rhombohedral KNbO3 (R3m), -0.5% uniaxial strain along [0001] by DFT-PBEsol → ⟨ε$_{⊥}$⟩ 0.111 %
trigonal Mg$_{2}$CaN$_{2}$ (P$\bar{3}$m1, #164), (0001) in-plane biaxial strain of -2.4% by DFT-PBEsol → K$_{0}$ 122 GPa
wurtzite ZnS (P63mc), at 5 GPa by DFT (LDA) → m$_{e}$* 0.18 m_e; vs observed: ZnS (P63mc) at ambient pressure: electron mass 0.28 m_e (experimental value quoted from Madelung's 1992 compilation)
cubic Mo (Im$\bar{3}$m, #229), +3% strain along the [111] axis, no transverse cell relaxation by revPBE → electronic density of states near the Fermi level (within about 0.2 eV) 0.644 states/eV per atom, avg. Fermi velocity v$_{F}$ 7.605 10⁵ m/s, directionally averaged bare plasma frequency 8.132 eV, intraband plasma energy for polarisation parallel to the basal plane 8.112 eV, intraband plasma frequency ω$_{p}$ (E ∥ c) 8.173 eV, orientation-averaged ρλ product 6.419 10⁻¹⁶ Ω m²; vs observed: Mo (Im-3m): product of resistivity and mean free path 6.2 10⁻¹⁶ Ω m² (film, 295 K, by Fuchs' model, Fuchs-Sondheimer fit of resistivity against thickness); unstrained Mo (Im-3m): plasma energy 7.46 eV (Drude fit by eye to infrared optical constants), plasma energy 7.5 eV, plasma energy 5.78 eV (from infrared Drude fit, optical)
cubic AlAg$_{2}$Li (Fm$\bar{3}$m, #225) by PET-OMAD-S (machine-learned potential) → atomic volume 15 Å3/atom; vs observed: volume 15.74 Å³/atom (diffraction)
rhombohedral NbTa$_{2}$N$_{3}$ (R32, #155) by AM05 → calculated bandgap energy 0.0 eV
rhombohedral Ca$_{2}$PI (R$\bar{3}$m, #166), (11$\bar{2}$0) in-plane biaxial strain of -1.6% by mBJ (remark: doubtful) → m$_{e}$* 0.49 m_e
MgZn2O3 (I-4m2) by DFT-PBEsol → min. optical phonon freq. at Γ (imag. as negative) 115.6 cm⁻¹, orientationally averaged electronic relative permittivity ε$_{r}$,∞ 4.207, average κ$_{L}$ at 300 K 30.27 W/mK, phonon thermal conductivity κ$_{ph}$ in the plane normal to c at 300 K 34.02 W/mK, κ$_{l}$,avg (300 K, no isotope scattering) 32.61 W/mK, isotropically averaged refractive index n(λ → ∞) 2.051
tetragonal Cu$_{2}$SrSi$_{2}$ (I4/mmm, #139) by DFT-r2SCAN → electronic density of states near the Fermi level (within about 0.2 eV) 0.303 states/eV per atom
kotulskite (PdTe) (P63/mmc), +0.75% biaxial strain in the (0001) plane by DFT (LDA) → electronic density of states near the Fermi level (within about 0.2 eV) 0.495 states/eV per atom, avg. Fermi velocity v$_{F}$ 5.930 10⁵ m/s, E$_{strained}$ − E$_{unstrained}$ 1.254 meV per atom, mean in-plane stress σ$_{∥}$ (positive = tensile) 1.423 GPa
monoclinic ZrO$_{2}$, at 12 gigapascals by TASK → m$_{e}$* 1.55 m_e
zinc-blende InP, at 2 gigapascals by PBEsol+D3(BJ) → atomic volume 24 Å3/atom; vs observed: InP (F-43m) at ambient pressure: volume 25.41 Å³/atom (diffraction)
hexagonal MoTiN$_{2}$ (P$\bar{6}$m2, #187) by DFT-PBEsol → ΔH$_{f}$ -1.2 eV/atom
monoclinic ordered Mg$_{0.75}$Zn$_{0.25}$Se (Cm, #8) by DFT-PBE → ΔH$_{f}$ -1.1 eV/atom
rock-salt PbS, (001) in-plane biaxial strain of +1.2% by PET-MAD-S 1.6 (machine-learned potential) → E$_{strained}$ − E$_{unstrained}$ 3.420 meV per atom, mean in-plane stress σ$_{∥}$ (positive = tensile) 1.629 GPa
tetragonal ordered Hf$_{0.5}$Ti$_{0.5}$N (P4/nmm, #129) by DFT-PBEsol → calculated bandgap energy 0.0 eV
rock-salt LaSb (Fm-3m) by DFT-PBEsol (remark: doubtful) → directionally averaged bare plasma frequency 1.649 eV, orientation-averaged ρλ product 93.38 10⁻¹⁶ Ω m²
β-AlLi (Fd$\bar{3}$m, #227), (001) in-plane biaxial strain of -1% by DFT-PBE → atomic volume 16 Å3/atom
orthorhombic CaGe (Cmcm, #63) by DFT-PBEsol (remark: doubtful) → avg. Fermi velocity v$_{F}$ 3.823 10⁵ m/s, orientation-averaged ρλ product 25.16 10⁻¹⁶ Ω m²
cubic BAs, (110) in-plane biaxial strain of -1.2% by DFT-r2SCAN → atomic volume 13 Å3/atom; vs observed: unstrained BAs (F-43m): volume 13.63 Å³/atom (diffraction)
TiNbAl2 (I-4m2) by SevenNet-0 (machine-learned potential) → ΔH$_{f}$ -0.3 eV/atom
KLaTe2 (R-3m) by DFT-PBEsol → orientationally averaged effective hole mass (harmonic average) 0.464 m_e
hexagonal Nb2WCN2 (P-6m2) by DFT-PBE → atomic volume 11 Å3/atom
tetragonal TiSiC$_{2}$ (P$\bar{4}$m2, #115), (110) in-plane biaxial strain of -1.6% by DFT-PBEsol → atomic volume 11 Å3/atom